## YCd2AsO6 (space group R3), on the lattice of YCd2SbO6
DD-r2SCANH results
calculated bandgap energy: 3.85 eV

## SrSnS3 (space group Pnma, orthorhombic), using the CaSnS3 cell parameters
HISS results
calculated bandgap energy: 2.00 eV

## ScSb3Se6 (space group R3m, rhombohedral)
HSE06+D3(BJ) results
calculated bandgap energy: 0.73 eV

## BeZnTe2 (space group Pmc21)
PBEsol+D3(BJ) results
calculated bandgap energy: 1.61 eV

## fluorite cerium(IV) oxide
PBEsol results
calculated bandgap energy: 1.98 eV
lab value: optical gap 3.25 eV (from O 2p to Ce 4f states, at an unstated temperature, by diffuse reflectance)

## Cs4Ag2TaNbSe8 (space group F222)
PBEsol results
calculated bandgap energy: 1.86 eV

## Hf2CB (space group P4/nmm, tetragonal)
HSE06 results
calculated bandgap energy: 0.00 eV

## rhombohedral perovskite potassium metaniobate
HISS results
calculated bandgap energy: 4.48 eV

## Rb2NaInICl3 (space group Pm)
GW (G0W0 from r2SCAN) results
calculated bandgap energy: 5.53 eV

## dilithium oxide (Li2O) (space group Pnma, orthorhombic)
HSE06 results
calculated bandgap energy: 7.43 eV
lab value: Li2O (Fm-3m): band gap 8.0 eV

## PbZnSe2 (space group Pmn2_1, orthorhombic)
HSE06 results
calculated bandgap energy: 1.85 eV

## Ca2H3Br (space group P-3m1, trigonal)
r2SCAN results
calculated bandgap energy: 2.10 eV

## ZrTi2Se6 (space group R-3, rhombohedral)
LDA results
calculated bandgap energy: 0.00 eV

## MnCr2Se4 (space group P-1, triclinic), (001) plane strained biaxially by -2%
PBEsol results
calculated bandgap energy: 0.00 eV

## LaGaSe2 (space group R-3m, rhombohedral)
WC results
calculated bandgap energy: 1.12 eV

## CaSnN2 (space group P4/nmm, tetragonal)
HSE06 results
calculated bandgap energy: 1.52 eV
lab value: CaSnN2 (R-3m): band gap 2.3 eV (UV-vis diffuse reflectance)

## YSc3O8 (space group Cm, monoclinic), (010) plane strained biaxially by +1.6%
r2SCAN0 results
calculated bandgap energy: 6.31 eV

## Sr2IrBiO6 (space group P-1)
HSE06 results
remark: not the ground state; doubtful
calculated bandgap energy: 0.89 eV

## Zr4Fe2Pt2Bi3Sb (space group C2)
M05-2X results
calculated bandgap energy: 3.50 eV

## TiTaC2 (space group P4mm)
HSE06 results
calculated bandgap energy: 0.00 eV

## Ga2B6N5P3 (space group P3m1)
GFN1-xTB (tight binding) results
calculated bandgap energy: 0.00 eV

## Cu2ZnI4 (space group P-42m, tetragonal)
HSE06 results
calculated bandgap energy: 2.75 eV
lab value: Cu2ZnI4 (I-42m): band gap 3.1 eV (film, optical absorption)

## InGeS3 (space group C2/m, monoclinic), ε_biax = -3% in the (001) plane, all other strains zero
rVV10 results
calculated bandgap energy: 0.74 eV

## HfZrTi2Si2 (space group Cm, monoclinic)
PBEsol results
calculated bandgap energy: 0.00 eV

## MgSiO3 post-perovskite (space group Cmcm), +3.38% shear strain between [010] and [100]
PBEsol results
calculated bandgap energy: 4.95 eV
lab value: unstrained MgSiO3 (enstatite, Pbca): band gap 8.8 eV (300 K, normal-incidence specular reflectance)

## Ti4ZrN4 (space group I4/m, tetragonal), using the Hf4ZrN4 cell parameters
r2SCAN results
calculated bandgap energy: 0.00 eV

## Cd4Hg2STe5 (space group P3m1, trigonal)
LDA results
calculated bandgap energy: 0.00 eV

## Ag2ZnSiS2Se2 (space group Fmm2)
HSE12 results
calculated bandgap energy: 1.90 eV

## GeSi8C (space group R3m)
revTPSS results
calculated bandgap energy: 0.00 eV

## In5GaAs6 (space group P31m, trigonal)
r2SCAN results
calculated bandgap energy: 0.19 eV

## Zn3S2Se (space group R3m, rhombohedral), (0001) plane strained biaxially by +4.5%
LDA results
calculated bandgap energy: 1.25 eV

## Ba2HfS2Se2 (space group I4/mmm), +2.4% biaxial strain in the (001) plane, other dimensions held
rVV10+SOC results
calculated bandgap energy: 0.70 eV